{"formula": "CoYC", "sg": "P4₂/mmc", "xc": "r2SCAN+rVV10", "cell volume per atom [Å3/atom]": 15.2}
{"formula": "2H β-GaSe", "xc": "vdW-DF-cx", "cell volume per atom [Å3/atom]": 24.4, "observed": "volume 24.24 Å³/atom (diffraction)"}